{"compound": "Cs2PdS2", "space_group": "Immm", "method": "r2SCAN meta-GGA", "harmonic average of the effective mass of holes over crystal directions [mₑ]": 1.253}
{"compound": "SrPdTe", "space_group": "I41md, #109", "method": "AM05", "remark": "doubtful: it includes the strain energy of another functional's geometry", "E_f [eV per atom]": -1.07}
{"compound": "Co3CuAl3", "space_group": "R3m, #160", "system": "-1.5% uniaxial strain along [0001]", "method": "PET-OMat-S (machine-learned potential)", "strain energy per atom [meV atom⁻¹]": 2.201, "uniaxial stress (tension positive) [GPa]": -3.662}
{"compound": "Cd6Si2NF", "space_group": "Fm-3m, #225", "method": "GGA-PBEsol", "average DOS within approximately ±0.2 eV of the Fermi level [states/eV per atom]": 0.383}
{"compound": "NbW3S4Te4", "space_group": "Pm, #6", "method": "SOGGA", "remark": "doubtful: it includes the strain energy of another functional's geometry", "E_f [eV per atom]": -0.54}
{"compound": "Au2CuSn4", "space_group": "R-3m", "system": "on the lattice of Au2AgSn4", "method": "optB88-vdW", "average DOS within approximately ±0.2 eV of the Fermi level [states/eV per atom]": 0.429}
{"compound": "hafnium(IV) silicate (HfSiO4)", "space_group": "I41/amd, #141", "system": "-1% biaxial strain in the (001) plane", "method": "r2SCAN-L", "strain energy per atom [meV atom⁻¹]": 3.270, "mean in-plane stress σ∥ (positive = tensile) [GPa]": -4.431}
{"compound": "TiNbN2", "space_group": "P4/mmm, #123", "system": "+1.6% biaxial strain in the (001) plane", "method": "vdW-DF-cx", "volume [Å³ per atom]": 10.4}
{"compound": "C6H2Cl2O4", "space_group": "P21/c, #14", "system": "at 6 GPa", "method": "rVV10", "harmonic average of the effective mass of holes over crystal directions [mₑ]": 2.056}
{"compound": "monoclinic yttrium sesquioxide", "method": "GGA-PBEsol", "50th-percentile optical transition energy [eV]": 8.672}
{"compound": "LaAlP2O6", "space_group": "R-3m, #166", "system": "at 5 GPa", "method": "QSGW", "remark": "doubtful: the k-points may have missed a band edge, or a crossing of bands", "calculated band gap Eg [eV]": 6.24}
{"compound": "Sc2HfZr2Co2", "space_group": "P1, #1", "method": "r2SCAN+SOC", "average DOS within approximately ±0.4 eV of the Fermi level [states/eV per atom]": 1.070}
{"compound": "PtCu3", "space_group": "P4/nmm, #129", "system": "+1.2% biaxial strain in the (001) plane", "method": "MEAM (force field)", "volume [Å³ per atom]": 12.8}
{"compound": "VC", "space_group": "P-6m2", "method": "GGA-PBEsol", "average DOS within approximately ±0.2 eV of the Fermi level [states/eV per atom]": 0.859, "mean Fermi speed [10⁵ m/s]": 2.594, "spin polarization ratio near the Fermi energy [%]": -12.66, "modulus of rigidity (Hill average) [GPa]": 151.3, "modulus of elasticity (Hill average) [GPa]": 386.6, "second-order elastic constant C11 [GPa]": 477.5, "observed": "VC (Fm-3m): shear modulus 157 GPa (298 K), Young's modulus 430 GPa (polycrystal, ultrasonic)"}
{"compound": "KUCuSe3", "space_group": "Cmcm", "method": "GGA-PBEsol", "volume [Å³ per atom]": 25.4}
{"compound": "Ta3Cr5", "space_group": "Cmmm, #65", "system": "-1.5% uniaxial strain along [010]", "method": "PET-OMAD-S (machine-learned potential)", "volume [Å³ per atom]": 13.5}
{"compound": "Hf4MnFe3", "space_group": "P4/mmm, #123", "method": "r2SCAN meta-GGA", "average DOS within approximately ±0.2 eV of the Fermi level [states/eV per atom]": 0.402, "spin polarization ratio near the Fermi energy [%]": -49.86, "largest local spin magnetic moment μ_spin [Bohr magnetons]": 0.832}
{"compound": "MgCdZnHgTe4", "space_group": "Pmm2, #25", "system": "-1% uniaxial strain along [010]", "method": "PET-MAD-S 1.6 (machine-learned potential)", "volume [Å³ per atom]": 33.0}
{"compound": "MnGe2", "space_group": "P4/mmm, #123", "system": "spins ferromagnetic", "method": "GGA-PBEsol", "E_f [eV per atom]": -0.10}
{"compound": "C4H4O2", "space_group": "P21", "method": "HSE06+D3", "average electron effective mass [mₑ]": 1.77}
{"compound": "SiPd2", "space_group": "I4/mmm, #139", "system": "+2.25% shear strain between [100] and [001]", "method": "SCAN", "remark": "doubtful", "mean Fermi speed [10⁵ m/s]": 8.263}
{"compound": "ZrPtS4", "space_group": "P2/m, #10", "method": "rSCAN", "calculated direct band gap [eV]": 1.114}
{"compound": "CGe13Si2", "space_group": "P3m1", "system": "+1% biaxial strain in the (0001) plane", "method": "PET-MAD-S 1.6 (machine-learned potential)", "strain energy per atom [meV atom⁻¹]": 2.190, "mean in-plane stress σ∥ (positive = tensile) [GPa]": 1.625}
{"compound": "Sc2SeO5", "space_group": "Aem2, #39", "method": "r2SCAN+D3(BJ)", "average electron effective mass [mₑ]": 1.47}
{"compound": "LaNi2S4", "space_group": "I41/a, #88", "system": "spins alternating (001) planes", "method": "r2SCAN meta-GGA", "remark": "doubtful: the cells may differ in a second way, such as a distortion that only some of them made, so their differences needn't come from the stated change", "E − E(FM start) [meV per Ni atom]": -1.74}
{"compound": "Y3P2Bi", "space_group": "P-3m1, #164", "system": "at 4 GPa", "method": "r2SCAN meta-GGA", "a [Å]": 4.051, "lattice parameter c [Å]": 20.51, "ρ_calc [g cm⁻³]": 6.125, "mean NN distance [Å]": 2.847, "shortest P nearest-neighbour distance [Å]": 2.785, "longest P bond length in the first coordination shell [Å]": 2.845}
{"compound": "GaAl3N4", "space_group": "P-43m, #215", "method": "DFT-LDA", "volume [Å³ per atom]": 10.6}
{"compound": "HfSnSe4", "space_group": "P-1, #2", "system": "P-1 order with 50% unlike pairs", "method": "optB88-vdW", "remark": "doubtful: it includes the strain energy of another functional's geometry", "energy relative to the ordered C2/m structure [meV atom⁻¹]": -14.92}
{"compound": "CaTiPb2O6", "space_group": "P4mm, #99", "system": "+1.5% biaxial strain in the (001) plane", "method": "r2SCAN meta-GGA", "strain energy per atom [meV atom⁻¹]": 1.986, "mean in-plane stress σ∥ (positive = tensile) [GPa]": 1.398}
{"compound": "YScN2", "space_group": "C2/m, #12", "system": "-4.5% uniaxial strain along [010], other dimensions held", "method": "r2SCAN meta-GGA", "strain energy per atom [meV atom⁻¹]": 33.94, "uniaxial stress (tension positive) [GPa]": -18.88}
{"compound": "CdSn2ZnO4", "space_group": "Imm2, #44", "method": "RS-DDH", "calculated direct band gap [eV]": 1.687}
{"compound": "BaMgAu", "space_group": "P4/nmm", "method": "WC", "remark": "doubtful: it relaxed to a cell whose proportions differ from the given one's by over 8%", "lowest Γ-point phonon frequency excluding acoustic modes (imaginary reported as negative) [cm-1]": 53.89}